formula	space group	system	theory	remark	cell volume per atom [Å3/atom]	expt.
Mg₂RaS₂Se	Immm, #71	-	PET-MAD-S 1.6 (machine-learned potential)	-	25.2	-
Na3GaI4	I4/mmm	-	PET-OMat-S (machine-learned potential)	-	35.5	-
AuInLiSc	F4̄3m, #216	-	r2SCAN meta-GGA	-	18.0	-
carbon dioxide	R3̄c, #167	at 1 GPa	HSE06+D3(BJ)	-	13.7	CO2 (Pa-3) at ambient pressure: volume = 14.82 Å³/atom (150 K, diffraction)
AgPdTi₄Zr₆	I4/mmm, #139	-	r2SCAN meta-GGA	-	19.9	-
calcium sulfate	Cmcm, #63	-	DFT (PBEsol)	-	13.8	volume = 12.72 Å³/atom (diffraction)
Ag₂CuO₆Pd₃	P2/m, #10	-	SevenNet-0 (machine-learned potential)	-	13.5	-
BeZnGe2As4	I-4	-	HSE06 hybrid DFT	-	21.2	-
Ga2AlNAs2	Cm	-	DFT (PBEsol)	-	18.1	-
GeHf₂	I4/mcm, #140	+0.5% uniaxial strain along [110]	OFR2	-	18.8	-
C₃GeSi₄	P4̄3m, #215	+3% biaxial strain in the (001) plane	r2SCAN meta-GGA	-	13.1	-
HfNNb₂	P4/nmm, #129	-	r²SCAN+SOC	-	15.1	-
Cu₂NiO₂	P3̄m1, #164	-	BLYP	-	10.7	-
TiVSi	P4/nmm	-	r2SCAN meta-GGA	-	14.4	-
Ni₃Zr	Fmmm, #69	-	EAM (force field)	-	12.8	Ni3Zr (P63/mmc): volume = 13.13 Å³/atom (diffraction)
Al₃LaSc₂	P4/mmm, #123	-	HSE06 hybrid DFT	-	21.8	-
Nb6SnBi	Pm-3	-	DFT (PBEsol)	-	18.5	-
NbRh2Al	P4/mmm	-	PET-OMAD-S (machine-learned potential)	-	14.3	-
CoNi₄Pd	P3m1, #156	+2.4% uniaxial strain along [11-20]	HISS	doubtful: the cell isn't fully relaxed	12.8	-
Al₄Ge	I4/m, #87	-	HSE06 hybrid DFT	-	16.7	-
As₂CoLaNi	F222, #22	-	r2SCAN meta-GGA	doubtful: it relaxed to a cell whose proportions differ from the given one's by over 8%	17.7	-
CoPt₄	I4/m, #87	-	r2SCAN meta-GGA	-	14.7	-
CoIrSi₂Sr	I4̄m2, #119	-	optB88-vdW	-	17.4	-
F₈SiSr₂	C2/m, #12	-	DFT (PBEsol)	-	14.1	-
BaCaOS	P63mc	-	PBEsol+U	-	25.1	-
C₃Ge₄Sn	P3m1, #156	-	GFN1-xTB (tight binding)	-	16.0	-
GaIrMgTi	F4̄3m, #216	-	MACE-MPA-0 (machine-learned potential)	-	15.1	-
hexagonal Fe₃Sn	-	+1% uniaxial strain along [1-100]	HSE12	-	15.1	unstrained Fe3Sn (P63/mmc): volume = 13.98 Å³/atom (diffraction)
Ge₄Lu₂Mn₃Ni	C222, #21	-	DFT (PBEsol)	-	15.5	-
CdCs₂F₆K	C2/m, #12	-	SevenNet-0 (machine-learned potential)	-	21.7	-
CoIr₇	Fm3̄m, #225	-	PET-OMat-S (machine-learned potential)	-	14.1	-
BaTiP2S8	P-3	+1.5% biaxial strain in the (0001) plane	DFT (PBEsol)	-	21.5	-